B4 Cr2 V1 (space group Immm, no. 71) | GGA-PBEsol | density of states within about 0.2 eV of the Fermi energy: 0.600 states/eV per atom
Al2 Ta1 (space group P6_422, no. 181) | OFR2 (remark: doubtful: it includes the strain energy of another functional's geometry) | formation enthalpy: -0.06 eV atom⁻¹
As1 Au2 Ba2 Bi1 Pt2 Sn2 (space group Pm, no. 6) | MACE-MPA-0 (machine-learned potential) | formation enthalpy: -0.70 eV atom⁻¹
Al3B2As5 (space group Imm2) | PET-OMAD-S (machine-learned potential) | compression modulus: 86 GPa
Cd2 Hg1 Mg2 Te5 (space group Cm, no. 8), biaxially strained by +1% in the (001) plane | r²SCAN | volume: 35.0 Å³ per atom
Ga1 Ge1 P1 (space group P3m1, no. 156) | GGA-PBEsol | photon energy at which the absorption coefficient reaches 10 μm⁻¹: 1.971 eV | reflectance R at λ = 589 nm: 44.88 % | 589 nm refractive index: 4.907 | optical constant k at λ = 589 nm: 0.845 | 193 nm refractive index: 1.035 | optical constant k at λ = 193 nm: 2.683
Co5 Ni2 Pd1 Pt2 (space group P4/mmm, no. 123) | EAM (force field) | volume: 12.2 Å³ per atom
PrSeCl (space group P4/nmm) | LC-ωPBE | net magnetization: 0.67 μ_B/atom
Hg2 Se1 Sn2 Te3 (space group C2/m, no. 12) | GGA-PBEsol | theoretical energy band gap: 0.00 eV
Mo4 S3 Se1 Te4 (space group P3m1, no. 156), biaxially strained by -1.5% in the (0001) plane | rev-vdW-DF2 | perpendicular strain ε_⊥ along the (0001) normal: 0.717 %
fluorite-type americium dioxide, biaxially strained by +1.5% in the (001) plane | r²SCAN | volume: 13.2 Å³ per atom; vs experiment: unstrained AmO2 (Fm-3m): volume = 12.95 Å³/atom (diffraction)
Ag1 Co4 Ru5 (space group P4/mmm, no. 123), under uniaxial strain of +2% in the [100] direction, other dimensions fixed | GGA-PBEsol (remark: doubtful) | net magnetization: 0.41 μ_B/atom
Tl1 Zr5 (space group P-62m, no. 189) | RPA@r²SCAN | formation enthalpy: -0.04 eV atom⁻¹
Ba2 Cd1 S3 (space group Pnma, no. 62) | r²SCAN | volume: 28.4 Å³ per atom; vs experiment: volume = 27.77 Å³/atom (diffraction)
C13H6F3I2N (space group P2_12_12_1, no. 19), 4 GPa | HSE06+D3 | maximum distance from I to its first-shell neighbors: 2.077 angstrom | relative volume change: -19.76 %
Se4 Sn5 Te1 (space group I4/mmm, no. 139) | PET-OMat-S (machine-learned potential) | lowest optical phonon frequency at Γ (imaginary shown as negative): -48.94 cm-1
C6H10N4O (space group P-1, no. 2), 1 GPa | rVV10 (remark: doubtful: the cell isn't fully relaxed) | conduction-band effective mass: 2.70 m_0
Hg3 S2 Te3 Zn2 (space group Imm2, no. 44) | GGA-PBEsol | volume: 27.8 Å³ per atom
Ir4 Sc1 Ti2 V2 Y1 (space group C222, no. 21), (001) plane strained biaxially by -4.5%, remaining dimensions unchanged | HISS | density of states within about 0.2 eV of the Fermi energy: 0.397 states/eV per atom | strain energy per atom: 108.5 meV per atom | direction-averaged in-plane stress σ_ip (positive for tension): -23.90 GPa
Ag6 In1 Sb1 (space group I4/mmm, no. 139) | GGA-PBEsol | density of states within about 0.2 eV of the Fermi energy: 0.254 states/eV per atom | Voigt–Reuss–Hill shear modulus: 21.51 GPa | Young's modulus E in the Hill approximation: 60.04 GPa | c11: 143.9 GPa | c12: 56.72 GPa | c13: 81.03 GPa
La1 Rh4 Si4 Sm1 (space group Cmmm, no. 65), biaxially strained by -0.5% in the (010) plane | PBEsol+DMFT (remark: 4f levels left out) | theoretical energy band gap: 0.00 eV
Na2GaBO4 (space group I-4) | DFT-LDA | conduction-band effective mass: 0.44 m_0
C25H23NS (space group C2) | DD-r²SCANH | theoretical smallest valence-to-conduction band gap at the same k-point: 3.786 eV
Cu3Se2 (space group R32), +3.6% biaxial strain in the (0001) plane, other dimensions held | r²SCAN | density of states within about 0.2 eV of the Fermi energy: 0.836 states/eV per atom | strain energy per atom: 19.97 meV per atom | direction-averaged in-plane stress σ_ip (positive for tension): 4.906 GPa
Ge2 Ni1 Pd1 Pt2 (space group P3m1, no. 156), ε_[1-100] = +1.5%, uniaxial | GGA-PBEsol | density of states within about 0.2 eV of the Fermi energy: 0.409 states/eV per atom | strain energy per atom: 1.390 meV per atom | longitudinal stress in uniaxial tension (+) or compression (−): 1.990 GPa
Ni5GaSe2 (space group I4/mmm), -3% biaxial strain in the (001) plane, other dimensions held | DFT-LDA | theoretical energy band gap: 0.00 eV
Ba2 O3 Zn1 (space group P-3m1, no. 164) | vdW-DF-C09 | lowest optical phonon frequency at Γ (imaginary shown as negative): -111.3 cm-1
Ga4 Sc1 V2 (space group I4/mmm, no. 139) | GGA-PBEsol | density of states within about 0.2 eV of the Fermi energy: 0.521 states/eV per atom | Voigt–Reuss–Hill shear modulus: 88.96 GPa | Young's modulus E in the Hill approximation: 218.1 GPa | c11: 226.6 GPa | c12: 116.0 GPa | c13: 64.87 GPa
Al10 Cu1 Ni8 Rh1 (space group I4/mmm, no. 139), biaxially strained by +1.5% in the (001) plane | r²SCAN | density of states within about 0.4 eV of the Fermi energy: 0.409 states/eV per atom | strain energy per atom: 3.269 meV per atom | direction-averaged in-plane stress σ_ip (positive for tension): 2.614 GPa
Al8 As3 Sb5 (space group R3m, no. 160), R3m ordering, 12% unlike pairs | r²SCAN | formation enthalpy: -0.36 eV atom⁻¹
Ba2 Sn1 Te3 (space group C2/c, no. 15), 1.5 GPa | PET-MAD-S 1.6 (machine-learned potential) | volume: 38.7 Å³ per atom
Na4Au2I5Cl (space group C2/m) | GGA-PBEsol | formation enthalpy: -0.94 eV atom⁻¹